Computed values

GeIr2Se5 [P2/m], electrons in the conduction band; HSE06 with spin–orbit coupling; max. power factor/τ (T = 300 K): 5.0 ×10¹⁰ W/(m K² s); max. power factor/τ (T = 600 K): 11 ×10¹⁰ W/(m K² s); max. power factor/τ (T = 900 K): 18 ×10¹⁰ W/(m K² s)
IrSbTe [P2_13]; r2SCAN; electron Fröhlich coupling constant: 0.319; electron polaron binding energy: 7.7 meV; electron-polaron mass m_pol: 1.1 m0; αh: 0.177; polaron binding energy for holes: 4.3 meV; polaron mass for holes: 0.30 m0
FeO6Pd2 [P-31m]; r2SCAN+rVV10 (remark: without LO-TO splitting); highest optical phonon frequency at Γ: 591 1/cm
MnC6H2O4N2·2H2O [P-1]; r2SCAN+rVV10 (remark: without LO-TO splitting); highest optical phonon frequency at Γ: 3380 1/cm
NbO5Ta [Cc], electrons in the conduction band; r2SCAN with spin–orbit coupling; S (300 K, doping 1e+18 cm⁻³): -543 μV K⁻¹; S (300 K, doping 1e+19 cm⁻³): -346 μV K⁻¹; S (300 K, doping 1e+20 cm⁻³): -165 μV K⁻¹; S (300 K, doping 1e+21 cm⁻³): -63 μV K⁻¹
KLaO3Pd [C2/m]; r2SCAN with spin–orbit coupling (remark: The undoped crystal's own electrons and holes change the coefficient by 10 μV/K or more up to 10¹⁹ per cm³ at 600 K and up to 10²⁰ at 900 K, and the second set's often at heavier doping and lower temperature too. Those values, of which some even have their sign reversed, hang on the gap, and on giving electrons and holes the same relaxation time. r2SCAN usually makes a gap too narrow. HSE06 gives these bands a gap of 2.19 eV); intrinsic Seebeck coefficient at 600 K: -499 μV K⁻¹; intrinsic Seebeck coefficient at 900 K: -359 μV K⁻¹
GeSc2Te4 [C2/m], holes; r2SCAN with spin–orbit coupling (remark: The undoped crystal's own electrons and holes change the coefficient by 10 μV/K or more up to 10¹⁹ per cm³ at 600 K and up to 10²⁰ at 900 K, and the second set's often at heavier doping and lower temperature too. Those values, of which some even have their sign reversed, hang on the gap, and on giving electrons and holes the same relaxation time. r2SCAN usually makes a gap too narrow. HSE06 gives these bands a gap of 0.66 eV); (S²σ/τ)_max at T = 300 K subject to abs(S) ≥ 100 μV/K: 5.9 ×10¹⁰ W/(m K² s)
BaCuGdSe3 [Cmcm], calculated at 300 K; r2SCAN+rVV10; κph: 2.1 W/mK; kL (no isotope scattering): 2.1 W/mK; phonon thermal conductivity for a grain size of 100 nm: 1.5 W/mK; thermal diffusivity α (lattice only): 1.3 mm²/s; volumetric heat capacity at constant volume: 1.56 MJ/(m³ K); heat-capacity-weighted mean anharmonic linewidth relative to frequency (%): 2.5
In4Te3 [Pnnm], In 3d5/2 core level; HSE06; VBM-referenced binding energy (BE): 441.77 eV
CoMg5O6 [C2/m]; r2SCAN+U and HSE06; electronic part of the relative permittivity (εel): 3.24; ε_ion: 6.98; real part of the refractive index: 1.80; optical anisotropy Δn: 0.003; normal-incidence reflectance below the band gap: 0.082; electronic polarizability: 11.5 Å³ per formula unit
ordered Ba0.5Sr0.5ZnOTe [P3m1], electrons in the conduction band; r2SCAN with spin–orbit coupling; (S²σ/τ)_max at T = 300 K subject to abs(S) ≥ 100 μV/K: 2.0 ×10¹⁰ W/(m K² s)
O2Te [Fdd2]; r2SCAN; static relative permittivity: 17.3; vs expt.: O2Te (P41212): static permittivity 23.44 (single crystal)
O4PdS [C2/c]; r2SCAN with spin–orbit coupling (remark: The undoped crystal's own electrons and holes change the coefficient by 10 μV/K or more up to 10¹⁸ per cm³ at 900 K, and the second set's often at heavier doping and lower temperature too. Those values hang on the gap, and on giving electrons and holes the same relaxation time. r2SCAN usually makes a gap too narrow. HSE06 gives these bands a gap of 3.15 eV; The holes are so heavy that they may hop rather than move in bands, which the calculation assumes); intrinsic Seebeck coefficient at 900 K: -262 μV K⁻¹
Ho3CuSiS7 [P63]; r2SCAN; maximum polar-mode LO frequency ωLO: 574 1/cm
BaS3Ta [P6_3/mmc]; r2SCAN with spin–orbit coupling (remark: The undoped crystal's own electrons and holes change the coefficient by 10 μV/K or more up to 10²¹ per cm³ at 300 K, up to 10²¹ at 600 K and up to 10²¹ at 900 K, and the second set's often at heavier doping and lower temperature too. Those values, of which some even have their sign reversed, hang on the overlap, and on giving electrons and holes the same relaxation time. r2SCAN can close a real gap); relaxation-time-normalized electrical conductivity of the undoped crystal parallel to the a axis at 300 K: 33 ×10¹⁸ per Ω m s; relaxation-time-normalized electrical conductivity of the undoped crystal parallel to the a axis at 600 K: 33 ×10¹⁸ per Ω m s; relaxation-time-normalized electrical conductivity of the undoped crystal parallel to the a axis at 900 K: 32 ×10¹⁸ per Ω m s; ratio of c-axis electrical conductivity to relaxation time at 300 K without doping: 270 ×10¹⁸ per Ω m s; ratio of c-axis electrical conductivity to relaxation time at 600 K without doping: 270 ×10¹⁸ per Ω m s; ratio of c-axis electrical conductivity to relaxation time at 900 K without doping: 260 ×10¹⁸ per Ω m s
P2Zn [Pna2_1]; r2SCAN; square of the largest thickness-shear coupling factor k: 0.0 %; highest e31,f under substrate clamping: 0.07 C/m2; max. energy harvesting FoM: 0 GPa
Cu2Se2SnTe2Zn [Fmm2], electrons in the conduction band; r2SCAN with spin–orbit coupling (remark: The undoped crystal's own electrons and holes change the coefficient by 10 μV/K or more up to 10²⁰ per cm³ at 300 K, up to 10²⁰ at 600 K and up to 10²⁰ at 900 K, and the second set's often at heavier doping and lower temperature too. Those values, of which some even have their sign reversed, hang on the overlap, and on giving electrons and holes the same relaxation time. r2SCAN can close a real gap. HSE06 gives these bands a gap of 0.19 eV); S (600 K, doping 1e+18 cm⁻³): 12 μV K⁻¹; S (600 K, doping 1e+19 cm⁻³): 7 μV K⁻¹; S (600 K, doping 1e+20 cm⁻³): -42 μV K⁻¹; S (600 K, doping 1e+21 cm⁻³): -45 μV K⁻¹
CaLa2O6Sn [R-3]; r2SCAN; electronic part of the relative permittivity (εel): 4.15; ε_ion: 24.2; real part of the refractive index: 2.04; optical anisotropy Δn: 0.080; normal-incidence reflectance below the band gap: 0.116; electronic polarizability: 17.7 Å³ per formula unit
Ni2FeSbO6 [R3], at 300 K; r2SCAN+U; 50% thermal conductivity accumulation frequency: 74 1/cm; 90% thermal conductivity accumulation frequency: 176 1/cm
ordered Sr0.5Ca0.5HfO3 [Pmc2_1]; r2SCAN; elastic constant C44: 106 GPa; elastic constant C55: 101 GPa; elastic constant C66: 91.5 GPa
Ca3O6W [R-3]; r2SCAN; volume per atom: 13.9 Å³/atom; vs expt.: Ca3O6W (P21/c): volume 12.91 Å³/atom (diffraction)
InNiO3 [R3c]; r2SCAN+U (remark: has imaginary modes; may be too low, without LO-TO splitting); maximum phonon wavenumber: 600 1/cm
Cu2F2SeSr2Te [P4mm]; r2SCAN; shortest Sr–F bond length: 2.48 Å; shortest Cu–Se bond length: 2.53 Å; shortest Cu–Te bond length: 2.65 Å
BaO6Ta2 [P-31m], electrons in the conduction band; r2SCAN with spin–orbit coupling (remark: The electrons are so heavy that they may hop rather than move in bands, which the calculation assumes); S (900 K, doping 1e+18 cm⁻³): -909 μV K⁻¹; S (900 K, doping 1e+19 cm⁻³): -711 μV K⁻¹; S (900 K, doping 1e+20 cm⁻³): -512 μV K⁻¹; S (900 K, doping 1e+21 cm⁻³): -314 μV K⁻¹